{"formula": "ordered Si0.5Sn0.5", "sg": "P6_3mc", "xc": "DFT (PBE)", "lattice constant a [Å]": 4.273, "lattice constant c [Å]": 7.037, "density [g/cm³]": 4.380, "mean distance to the nearest neighbour [Å]": 2.621, "shortest distance between two atoms other than H [Å]": 2.621}
{"formula": "MoGe", "sg": "P6/mmm", "case": "(10-10)-oriented surface, film thickness 15.6 Å", "xc": "DFT (PBEsol)", "density of states within about 0.2 eV of the Fermi level [states/eV per atom]": 0.644}
{"formula": "Mg3Sn", "case": "(0001) film, approximately 10 Å thick, with Cd on the outermost Mg sites", "xc": "DFT (PBEsol)", "work function [eV]": 4.00}
{"formula": "Co2NiSi6", "sg": "Immm", "case": "neutral Co-on-Ni antisite (Co_Ni), pure-element reservoirs, 36-atom supercell", "xc": "DFT (PBEsol)", "remark": "doubtful: it includes the strain energy of another functional's geometry", "formation energy [eV]": -0.10}
{"formula": "ScZnAlO4", "sg": "R3m", "case": "neutral O-site vacancy (V_O) (next to 1 Al and 3 Zn), biaxially strained by -3% in the (0001) plane (ordered-cell indices), supercell of 28 atoms", "xc": "DFT (PBEsol)", "mean outward shift of the defect site's first shell of neighbours [Å]": -0.135, "largest shift of a host atom [Å]": 0.278}
{"formula": "TiPdSi2", "sg": "Pmn21", "case": "(100) surface, 3.9 Å film", "xc": "DFT (LDA)", "remark": "doubtful: it includes the strain energy of another functional's geometry", "surface energy [J/m²]": 1.58}
{"formula": "ordered Ge1.5Si1.5N4", "sg": "P-6", "case": "neutral Li in an interstitial position (Li_i), pure-element reservoirs, 28-atom supercell", "xc": "DFT (PBE)", "remark": "doubtful: it includes the strain energy of another functional's geometry", "formation energy [eV]": 1.28}
{"formula": "ordered Hf0.5Zr0.5O2", "sg": "P2_1/m", "case": "(010)-oriented surface, film thickness 3.6 Å", "xc": "HSE06@PBE", "theoretical band gap [eV]": 5.55}
{"formula": "PdNi", "sg": "R-3m", "case": "(11-20)-oriented surface, film thickness 6.7 Å", "xc": "DFT (PBEsol)", "net magnetic moment [μB per atom]": 0.54}
{"formula": "In5GaAs2P4", "sg": "P1", "xc": "DFT (r2SCAN)", "mean electron effective mass [electron masses]": 0.06}
{"formula": "ordered Na2Se0.5S2.5", "sg": "Cm", "xc": "vdW-DF-cx", "energy of mixing from Na2S3 and Na2Se3 in the Cmc21 structure [meV/atom]": -1.508}
{"formula": "HfNF", "sg": "F-43m", "case": "(110)-oriented surface, film thickness 16.3 Å", "xc": "DFT (r2SCAN)", "theoretical smallest direct gap [eV]": 3.853}
{"formula": "hexagonal zinc telluride", "sg": "P6_3mc", "case": "neutral Te-site vacancy (V_Te), (0001)-oriented, in-plane biaxial strain of +1%, supercell size 36 atoms", "xc": "HSE06@PBE", "theoretical widest gap near the Fermi level [eV]": 2.098, "theoretical gap between filled and empty levels [eV]": 2.098, "measured": "ZnTe (P63mc): band gap = 2.3 eV (nanostructure, micro-photoluminescence of single nanowires at room temperature)"}
{"formula": "MgAl3", "sg": "Cmmm", "xc": "LAK", "remark": "doubtful", "density of states within about 0.4 eV of the Fermi level [states/eV per atom]": 0.321}
{"formula": "TiVCo2Si2", "sg": "Pmn2_1", "case": "(100)-oriented surface, film thickness 5.4 Å", "xc": "DFT (r2SCAN)", "work function [eV]": 4.74}
{"formula": "ordered Ba0.5Sr0.25Ca0.25TiO3", "sg": "I4/mmm", "xc": "B3LYP", "remark": "doubtful: it includes the strain energy of another functional's geometry", "energy of mixing from BaSrTi2O6 and BaCaTi2O6 in the P4/mmm structure [meV/atom]": 0.258}
{"formula": "Ga2GeTe", "sg": "R3m", "case": "(11-20)-oriented surface, film thickness 4.2 Å", "xc": "r2SCAN+D3(BJ)", "remark": "doubtful: it includes the strain energy of another functional's geometry", "surface energy [J/m²]": 0.55}
{"formula": "ordered Ta0.5Nb0.5P", "sg": "P-6m2", "case": "Mo substituting for Ta (Mo_Ta), 1 of 9 replaced", "xc": "WC", "density of states within about 0.4 eV of the Fermi level [states/eV per atom]": 0.224}
{"formula": "ZnSnAsP", "sg": "Cc", "case": "(010)-oriented surface, film thickness 4.1 Å", "xc": "WC", "remark": "doubtful: it includes the strain energy of another functional's geometry", "surface energy [J/m²]": 0.64}
{"formula": "ScAuSi", "sg": "P-6m2", "xc": "TPSS", "remark": "doubtful: the average over energy may be far from the value at the Fermi level itself, and can even change the other way", "density of states within about 0.4 eV of the Fermi level [states/eV per atom]": 0.422}
{"formula": "SnPtSSe3", "sg": "Pm", "xc": "PBE+D3(BJ)", "formation energy [eV per atom]": -0.41}
{"formula": "PbS (lead sulfide)", "case": "(001) film, thickness ≈ 15 Å", "xc": "DFT (r2SCAN)", "ionization potential [eV]": 4.24}
{"formula": "GaAlGeO5", "sg": "Pc", "case": "neutral Ge-on-Ga antisite (Ge_Ga) (6-fold site), pure-element reservoirs, 32-atom supercell", "xc": "AM05", "remark": "doubtful: it includes the strain energy of another functional's geometry", "formation energy [eV]": 2.37}
{"formula": "Sc2AlBP4", "sg": "Cm", "xc": "DFT (r2SCAN)", "elastic Debye temperature [K]": 369.9}